Simulation summary

With rVV10, we obtain for vanadium at the S position in GaS in R-3m (25% V) (remark: doubtful: the moment doesn't fit the electron count, so bands are partly filled on this k-mesh) a calculated energy gap between occupied and unoccupied states of 0.000 eV. With r2SCAN+D3(BJ), we obtain for Ag substituting for Hg in Cs2K2HgSb2 in R-3m (1 in 4) a net spin magnetic moment per cell of 1 Bohr magnetons and a largest local spin magnetic moment μ_spin of 0.138 Bohr magnetons. With rev-vdW-DF2, we obtain for TiVSnS6 in R3 an E_form of -0.9 eV per atom. Calculations on CuBi3O6 in P2/m with vdW-DF3-opt2 yield a CBM effective mass of 4.76 m₀. Calculations on a S_Se center (site 1 of 8) in Ta2WMoSe8 in P3m1 (1 in 24) with optB88-vdW yield a density of states N(E) averaged over approximately EF ± 0.4 eV of 0.357 states/eV per atom. With DFT-r2SCAN, we obtain for a V_O^{0} center (site 2 of 4) in Sr3HfNb2O9 in P4/mmm (30-atom cell) a density of states N(E) averaged over approximately EF ± 0.4 eV of 0.195 states/eV per atom. Calculations on TaTi3Ru2Rh2Co4Al4 in Fmm2 with PET-OMat-S (machine-learned potential) yield a Hill-averaged shear modulus GH of 81.02 GPa, an isotropic Young's modulus in the Voigt–Reuss–Hill (VRH) scheme of 213.1 GPa, a highest zone-center phonon frequency of the computed cell of 362.6 1/cm, a mixing energy relative to Ti2RuRhCo2Al2 and Ta2RuRhCo2Al2 in the P-4m2 structure of 0.542 meV/atom, a Poisson's ratio (Voigt–Reuss–Hill average) of 0.315 and a longitudinal wave speed cL in a polycrystal of 6.029 km s⁻¹. Calculations on a Sb_Pt center in PtTe5 in Cmmm (1 in 6) with optPBE-vdW (remark: doubtful) yield a density of states N(E) averaged over approximately EF ± 0.4 eV of 0.325 states/eV per atom. With PET-OMat-S (machine-learned potential), we obtain for In3P2As in Pm an incompressibility of 54 GPa. With r2SCAN+rVV10, we obtain for a V_Hf^{0} center in HfCo2P2 in P-3m1 (30-atom cell, from the pure elements) a formation energy of 3.6 eV. With DFT-r2SCAN, we obtain for a (101)-oriented surface of Nb2Pd in I4/mcm (7.9 Å film) a mean nearest-neighbour (NN) spacing of 2.596 Å, a geometric slab thickness excluding atomic radii of 6.374 Å and a shortest interatomic distance of 2.546 Å. Calculations on CaLa2ThN4 in I4/mmm with DFT-HSE06 yield a lattice parameter along the a axis of 5.136 Å, a lattice parameter c of 10.68 Å, a density of 7.144 g/cm^3, a mean nearest-neighbour (NN) spacing of 2.510 Å and a shortest interatomic distance of 2.403 Å. With DFT-HSE06, we obtain for an Al_Ni center (8-fold site) in Ni5Si3 in P63/mcm (1 in 20) a density of states N(E) averaged over approximately EF ± 0.4 eV of 0.210 states/eV per atom. Calculations on Fe4AsP3Se4 in P1 with MACE-MPA-0 (machine-learned potential) yield a Hill-averaged shear modulus GH of 104.0 GPa, an isotropic Young's modulus in the Voigt–Reuss–Hill (VRH) scheme of 251.6 GPa, a highest zone-center phonon frequency of the computed cell of 312.0 1/cm, a mixing energy relative to FePSe and FeAsSe in the P21/c structure of 9.760 meV/atom, a Poisson's ratio (Voigt–Reuss–Hill average) of 0.209 and a longitudinal wave speed cL in a polycrystal of 6.530 km s⁻¹. Calculations on a V_Mg^{0} center in MgY2O4 in Imma (28-atom cell) with BEEF-vdW yield a net spin magnetic moment per cell of 2 Bohr magnetons and a largest local spin magnetic moment μ_spin of 0.386 Bohr magnetons. Calculations on a slab cut parallel to the (110) plane of AgZnTe2 (about 9 Å thick, with Se for the outermost Te) with SOGGA (remark: doubtful: the cells may differ in a second way, such as a distortion that only some of them made, so their differences needn't come from the stated change) yield a density of states N(E) averaged over approximately EF ± 0.2 eV of 0.564 states/eV per atom. Calculations on the (110) surface of NbFe2In in Fm-3m (6.4 Å film) with DFT (LDA) (remark: doubtful: it includes the strain energy of another functional's geometry) yield a surface energy σ of 2.7 J m⁻². With DFT (LDA), we obtain for Zr6MnInBi in P-6 (remark: doubtful: it includes the strain energy of another functional's geometry) an E_form of -0.3 eV per atom. Calculations on RbCu2VS4 in Ama2 with DSH yield a calculated largest eigenvalue gap in the neighborhood of the Fermi level of 3.345 eV and a calculated energy gap between occupied and unoccupied states of 3.345 eV. Experimentally, RbCu2VS4 (Ama2) has a band gap of 1.45 eV (optical measurement). Calculations on BaAg2BSe4 in I-42m with HISS yield a density of states N(E) averaged over approximately EF ± 0.4 eV of 0.284 states/eV per atom. Calculations on Hf3Ir3Co3Al2In in Imm2 with r2SCAN+rVV10 (remark: doubtful: it includes the strain energy of another functional's geometry) yield an E_form of -0.8 eV per atom. With DFT-HSE06, we obtain for In2Al in Fddd (remark: doubtful) a density of states N(E) averaged over approximately EF ± 0.4 eV of 0.355 states/eV per atom. Calculations on a Zn_Al center (site 1 of 2) in TiPd4Al3 in R-3m (1 in 12) with mBEEF (remark: doubtful: it includes the strain energy of another functional's geometry) yield a substitutional energy of 0.8 eV. Calculations on TbAl2Si2 in P-3m1 with DFT-HSE06 (remark: doubtful: the run may have ended in a false, metastable or unconverged electronic or spin state) yield a magnetization M of 1.2 Bohr magnetons per atom.